First-principles data

r2SCAN predicts that YRuSi (Pnma) has a formation enthalpy of -0.87 eV atom⁻¹.
r2SCAN gives MgAl₂SiN₄ (Pmn2₁) a formation enthalpy of -1.50 eV atom⁻¹.
r²SCAN+rVV10 gives β-NaGaO₂ a formation enthalpy of -2.09 eV atom⁻¹.
r2SCAN predicts that Nd₆U₁₂Pt₂₃ (P-3) has a formation enthalpy of -0.97 eV atom⁻¹.
r2SCAN predicts that Zr₃Ir₄Si₄ (Immm) has a formation enthalpy of -1.07 eV atom⁻¹.
r2SCAN gives Sc2Th2O7 (Fd-3m) a formation enthalpy of -3.89 eV atom⁻¹.
r2SCAN predicts that Hf₂TaW₃ (P6₃/mmc) has a formation enthalpy of -0.10 eV atom⁻¹.
SCAN predicts that NiAs-type MgTe has a formation enthalpy of -0.93 eV atom⁻¹. Experiment gives MgTe (wurtzite (B4), P63mc) a formation enthalpy of -208 kJ/mol (298 K).
r²SCAN+U gives LiNi₈Ga₃O₁₆ (C2) a formation enthalpy of -1.41 eV atom⁻¹.
r²SCAN+U gives NiGa₂O₄ (Imma) a formation enthalpy of -1.95 eV atom⁻¹.
r2SCAN predicts that TiMoN₂ (P-6m2) has a formation enthalpy of -1.17 eV atom⁻¹.
r2SCAN gives HfVGe (I4/mmm) a formation enthalpy of -0.69 eV atom⁻¹.
r²SCAN+rVV10 predicts that Ba3O2Te (I4/mmm) has a formation enthalpy of -2.59 eV atom⁻¹.
r²SCAN+rVV10 predicts that Cs4Na3CaSbTe3 (P21/m) has a formation enthalpy of -1.19 eV atom⁻¹.
r²SCAN+rVV10 gives AsS (Pbcn) a formation enthalpy of -0.14 eV atom⁻¹. In the lab, As4S4 (P21/c) shows a formation enthalpy of -138.1 kJ/mol, or -0.1789 eV/atom (298.15 K, derived from fluorine bomb calorimetry).
r²SCAN+U predicts that TiBO₃ (C2/c) has a formation enthalpy of -2.96 eV atom⁻¹.
r2SCAN predicts that TaNb₅HgBi (Cmcm) has a formation enthalpy of 0.03 eV atom⁻¹.
r2SCAN gives Zr2Ti3Si4 (Pnma) a formation enthalpy of -0.96 eV atom⁻¹.
r2SCAN gives MnScHf₃N₅ (P3m1) a formation enthalpy of -1.74 eV atom⁻¹.
r2SCAN gives NaLi₁₇O₉ (Imm2) a formation enthalpy of -1.92 eV atom⁻¹.
r²SCAN+rVV10 gives Sr2Pb6La4V5S22 (P-1) a formation enthalpy of -1.52 eV atom⁻¹.
r²SCAN+rVV10 predicts that Y₄PtTe₅ (C2/m) has a formation enthalpy of -1.37 eV atom⁻¹.
r²SCAN+rVV10 predicts that HgZn₃Te₄ (Pmc2₁) has a formation enthalpy of -0.43 eV atom⁻¹.
r2SCAN predicts that RuAsP (Pmn2₁) has a formation enthalpy of -0.56 eV atom⁻¹.